[DFT (PBEsol)] MgCrO₃ (space group Cmcm): density of states within about 0.2 eV of the Fermi energy = 0.729 states/eV per atom, DOS spin polarization near EF = 98.83 %, highest spin moment of any atom = 1.876 μB
[DFT (r2SCAN)] Cd₂LaNi (space group Cmcm): length of lattice vector a = 4.311 Å, unit-cell edge length b = 9.806 Å, c-axis length = 8.184 Å, mass density = 8.109 g/cm^3, mean nearest-neighbour (NN) spacing = 2.714 Å, shortest Cd–neighbor distance in the first coordination shell = 2.778 Å; vs experiment: a = 4.272, b = 9.948, c = 8.165 Å (X-ray powder and single-crystal diffraction, on the paper's own axes)
[rev-vdW-DF2] C34H42N6NiS4 (space group P-1), at 3 GPa (remark: doubtful: the cell isn't fully relaxed): cell volume per atom = 8.4 Å³/atom; vs experiment: C34H42N6NiS4 (P-1) at ambient pressure: volume = 10.96 Å³/atom (296 K, diffraction)
[vdW-DF2] B₅Al₃PSb₇ (space group Pmm2), -0.8% uniaxial strain along [100]: computed VBM–CBM gap = 0.00 eV